Calculated properties

Pb7S2Se2Te3 (space group C2/m); HSE06; calculated minimum direct energy gap 0.855 eV; hole effective mass (harmonic mean over directions) 0.130 m0
CdGe2I6 (space group No. 12); DD-RSH-CAM+SOC; calculated minimum direct energy gap 3.140 eV
CdZn3Se2Te2 (space group No. 160); r2SCAN+D3(BJ); calculated minimum direct energy gap 0.473 eV
InBiO3 (space group No. 148); SCAN0; calculated minimum direct energy gap 3.788 eV
LiZrRhPb (space group F-43m); LDA; calculated minimum direct energy gap 1.907 eV
BaYSe2F (space group P4/mmm), -1% biaxial strain in the (001) plane; HSE06; calculated minimum direct energy gap 2.748 eV
scandium(III) oxide (space group No. 12); DD-RSH-CAM+SOC; calculated minimum direct energy gap 7.350 eV; vs lab value: Sc2O3 (cubic, Ia-3): band gap = 6.0 eV
CaPbTi2O6 (space group No. 25); LAK; calculated minimum direct energy gap 3.554 eV
NbFeP (space group F-43m); HSE06; calculated minimum direct energy gap 2.207 eV
InGaAlSb3 (space group No. 156); mBJ; calculated minimum direct energy gap 0.485 eV
B8 magnesium telluride, sheared by +1.5% between the [1-100] and [11-20] axes; DSH; calculated minimum direct energy gap 2.884 eV; vs lab value: unstrained MgTe (F-43m): band gap = 3.5 eV (quoted in the Experimental column of Table 1)
monoclinic HfO2 (space group P21/c), +3% uniaxial strain along [001], other dimensions held; GW (G0W0@HSE06); calculated minimum direct energy gap 6.308 eV; vs lab value: unstrained HfO2 (monoclinic, P21/c): smallest direct gap = 5.61 eV (powder, 300 K, diffuse reflectance)